{"formula": "tetragonal CaMn2P2 (calcium manganese phosphide)", "sg": "I4/mmm", "case": "no spin", "xc": "SOGGA11", "remark": "doubtful: it includes the strain energy of another functional's geometry", "energy referenced to the solution from a ferromagnetic initial guess [meV per Mn atom]": 55.34}
{"formula": "monoclinic GeH3BCl5PPb", "sg": "P2_1/m", "case": "at 1 GPa", "xc": "r²SCAN+D3(BJ)", "atomic volume [Å^3/atom]": 23.9}
{"formula": "trigonal ordered HfS1.2Te0.8", "sg": "P3m1", "xc": "r²SCAN+D3(BJ)", "atomic volume [Å^3/atom]": 25.5}
{"formula": "orthorhombic intermetallic FePt", "sg": "Pmma", "xc": "MVS", "magnetic moment per atom [μB per atom]": 0.00, "lab value": "FePt (P4/mmm): saturation moment per atom = 1.7 μB (magnetization)"}